DFT results

| Crystal | Symmetry | Case | Functional | Remark | Result | experimental value |
|---|---|---|---|---|---|---|
| TaMoIr3Co3 | Amm2, No. 38 | -0.75% (010) biaxial strain | PBE | - | density of states within about 0.2 eV of the Fermi level 0.707 states/eV per atom | - |
| WMo | Cmmm, No. 65 | under uniaxial strain of +0.5% in the [001] direction | EAM (force field) | - | energy relative to the unstrained cell 0.450 meV/atom; uniaxial stress, positive in tension 1.820 GPa | - |
| PtNi2 | I4/mmm, No. 139 | under uniaxial strain of -1.6% in the [110] direction | MEAM (force field) | - | energy relative to the unstrained cell 0.790 meV/atom; uniaxial stress, positive in tension -1.269 GPa | - |
| lead zirconate titanate 50/50 | P4/mmm, No. 123 | - | r²SCAN+rVV10 | - | volume 13.2 Å³/atom | - |
| yttrium orthotantalate | P-4m2, No. 115 | - | GW (G0W0 from PBE) | - | calculated band gap 3.84 eV | YTaO4 (phase not stated): optical gap 5.1 eV (absorbance spectrum) |
| hafnium dioxide | Pca2_1, No. 29 | +3% (001) biaxial strain | PBEsol | - | volume 11.4 Å³/atom | unstrained HfO2 (P21/c): volume 11.53 Å³/atom (diffraction) |
| Pb3CdSe4 | C2/m | +1.5% biaxial strain in the (100) plane | PBEsol | - | volume 27.2 Å³/atom | - |
| gallium(III) arsenide | - | under uniaxial strain of +2% in the [110] direction | RPBE | without LO-TO splitting | highest zone-center phonon 248 cm-1 | unstrained GaAs (F-43m): highest zone-centre phonon 269.1 cm⁻¹ (polycrystal, 295 K, micro-Raman) |
| YMn4Ga8 | I4/mmm | - | PBE | - | formation energy -0.25 eV/atom | - |
| BaCd3Se4 | Pm-3m, No. 221 | - | PET-OMat-S (machine-learned potential) | - | volume 28.0 Å³/atom | - |
| SnTeO4 | Cmmm, No. 65 | - | SevenNet-0 (machine-learned potential) | - | shear modulus (Hill average) 58.30 GPa; Young's modulus (Hill average) 155.4 GPa | - |
| ScTaO4 | Pnc2 | +0.8% uniaxial strain along [001] | HSE06+D3(BJ) | - | calculated band gap 5.23 eV | - |